How well do first-principles methods describe hcp Na?

Lattice constant c: experiment: 6.154 Å (α, hP2, below 36 K); 6.15 Å (hcp) | calculated: DFT-PBE 6.23 Å; DFT-PBEsol 6.189 Å
Debye temperature: experiment: 159 K (hcp, calorimetric, low-temperature limit) | calculated: DFT (LDA) 176.9 K; PET-OMAD-S (machine-learned potential) 163.3 K; DFT-PBEsol 169.3 K; DFT-PBE 197.1 K; DFT-r2SCAN 165 K
Lattice constant a: experiment: 3.767 Å (α); 3.77 Å (hcp) | calculated: DFT-PBE 3.71 Å; DFT-PBEsol 3.685 Å
Density: experiment: 1.009 g/cm³ (hcp, 5 K, X-ray) | calculated: DFT-PBE 1.029 g/cm³; DFT-r2SCAN 1.01 g/cm³; DFT-PBEsol 1.05 g/cm³
Volume: experiment: 37.81 Å³/atom (5 K, diffraction) | calculated: PW91 36.58 Å³/atom; PET-OMAD-S (machine-learned potential) 36.42 Å³/atom; RPBE 39.4 Å³/atom; DFT-PBE 37.09 Å³/atom; SevenNet-l3i5 (machine-learned potential) 36.91 Å³/atom; PBE+D4 37.26 Å³/atom; DFT (LDA) 33.36 Å³/atom; WC 36.48 Å³/atom; DFT-PBEsol 36.36 Å³/atom; PBEsol+D3(BJ) 33.11 Å³/atom; MACE-MPA-0 (machine-learned potential) 36.47 Å³/atom; DFT-r2SCAN 37.74 Å³/atom; EAM (force field) 43.22 Å³/atom; PET-MAD-S 1.6 (machine-learned potential) 37.82 Å³/atom